First-principles data

GGA-PBE run on L12 Fe3Pd finished: incompressibility = 162 GPa
PET-OMAD-S (machine-learned potential) run on orthorhombic Al4BiP3 in Amm2, No. 38 finished: incompressibility = 67 GPa
PET-OMat-S (machine-learned potential) run on rhombohedral C5HfNb4 in R-3m, No. 166 finished: incompressibility = 270 GPa
GGA-PBE run on cubic CoSb3 in Im-3, No. 204 finished: incompressibility = 85 GPa [measured: bulk modulus 84 GPa (skutterudite)]
SevenNet-0 (machine-learned potential) run on rhombohedral AuInSeTe in R3m, No. 160 finished: incompressibility = 24 GPa
PET-OMAD-S (machine-learned potential) run on fcc Cu finished: incompressibility = 152 GPa [measured: bulk modulus 137 GPa]
GGA-PBE run on LiAg2Al in P4/mmm finished: incompressibility = 68 GPa
GGA-PBE run on orthorhombic Ge4TiV in F222, No. 22 finished: incompressibility = 113 GPa
r2SCAN+D3(BJ)-ATM run on trigonal Al2InNP2 in P3m1, No. 156 (remark: doubtful: the cell is unstable against strain in DFT) finished: incompressibility = 98 GPa
optB88-vdW run on TaSe2 in P63/mmc finished: incompressibility = 45 GPa [measured: TaSe2 (phase not stated): bulk modulus 44 GPa]
EAM (force field) run on FePd in R-3m finished: incompressibility = 172 GPa
SevenNet-l3i5 (machine-learned potential) run on tetragonal AsCu2Mn2P in P4mm, No. 99 (remark: not the ground state) finished: incompressibility = 85 GPa